First-principles data

Q: What does DFT (PBEsol) give for CoNiSi2 (Pmn21)?
A: The V/N is 11.6 Å3/atom.

Task: estimate the rSCAN result for CaCN2 (R-3m).
Answer: V/N 14.4 Å3/atom
Experiment gives it a volume of 14.54 Å³/atom (diffraction).

Task: estimate the DFT (PBEsol) result for SrMgZnGa2 (No. 119) (at 3 GPa).
Answer: V/N 20.3 Å3/atom

Task: estimate the r2SCAN+SOC result for In5P2AsN2 (No. 160).
Answer: V/N 21.9 Å3/atom

Task: estimate the MACE-MPA-0 (machine-learned potential) result for GeSi6C (No. 111).
Answer: V/N 17.7 Å3/atom

Task: estimate the r2SCAN+D4 result for SiP (No. 12) (+1.5% uniaxial strain along [010]).
Answer: V/N 20.8 Å3/atom
Measurements on unstrained SiP (Cmc21) find a volume of 20.64 Å³/atom (293 K, diffraction).

Task: estimate the optPBE-vdW result for Li4CuAsBrCl (No. 44).
Answer: V/N 22.5 Å3/atom

Task: estimate the r2SCAN meta-GGA result for BaMnWO6 (No. 149).
Answer: V/N 14.4 Å3/atom

Q: What does DFT-LDA give for AgAlS2 (No. 5) (remark: doubtful: it relaxed to a cell whose proportions differ from the given one's by over 8%)?
A: The V/N is 20.2 Å3/atom.
As measured, AgAlS2 (P3m1) has a volume of 18.14 Å³/atom (diffraction).

Q: What does PBEsol+D3 give for AgSb2 (No. 164)?
A: The V/N is 23.8 Å3/atom.

Task: estimate the MACE-MPA-0 (machine-learned potential) result for Hf2V2CN2 (Imm2).
Answer: V/N 11.9 Å3/atom

Task: estimate the HSE12 result for RuRhPtAl3 (Amm2) (-1.5% biaxial strain in the (001) plane).
Answer: V/N 13.1 Å3/atom

Task: estimate the r2SCAN meta-GGA result for Ga2AlN2Sb (P3m1).
Answer: V/N 16.4 Å3/atom

Task: estimate the rVV10 result for NiSe (No. 166).
Answer: V/N 18.6 Å3/atom
Measurements on NiSe (P63/mmc) find a volume of 15.51 Å³/atom (diffraction).

Q: What does r2SCAN+rVV10 give for Ti2N (No. 164)?
A: The V/N is 12.3 Å3/atom.
As measured, Ti2N (I41/amd) has a volume of 12.58 Å³/atom (diffraction).

Task: estimate the r2SCAN+SOC result for Lu2HfC2 (No. 71).
Answer: V/N 16.7 Å3/atom

Q: What does PET-OMat-S (machine-learned potential) give for Sc2HfTe4 (No. 65)?
A: The V/N is 28.1 Å3/atom.

Task: estimate the DFT-LDA result for InVO4 (No. 63) (+0.75% biaxial strain in the (100) plane).
Answer: V/N 13.3 Å3/atom
Measurements on unstrained InVO4 (Cmcm) find a volume of 13.53 Å³/atom (diffraction).

Q: What does DFT (PBEsol) give for RbC2N2Br (C2/m)?
A: The V/N is 28.5 Å3/atom.

Q: What does DFT (PBEsol) give for CsAu2RhCl6 (R-3) (at 6 GPa)?
A: The V/N is 22.6 Å3/atom.

Q: What does PET-OMat-S (machine-learned potential) give for B6P2AsSb3 (No. 156)?
A: The V/N is 15.4 Å3/atom.

Q: What does r2SCAN+D3(BJ) give for HF (Cmc21) (at 1 GPa) (remark: doubtful: two programs disagree under rVV10)?
A: The V/N is 7.9 Å3/atom.

Q: What does PET-OMat-S (machine-learned potential) give for ZrTi2O (No. 65)?
A: The V/N is 15.0 Å3/atom.

Task: estimate the DFT (PBEsol) result for Hf2RuRh (No. 225).
Answer: V/N 16.7 Å3/atom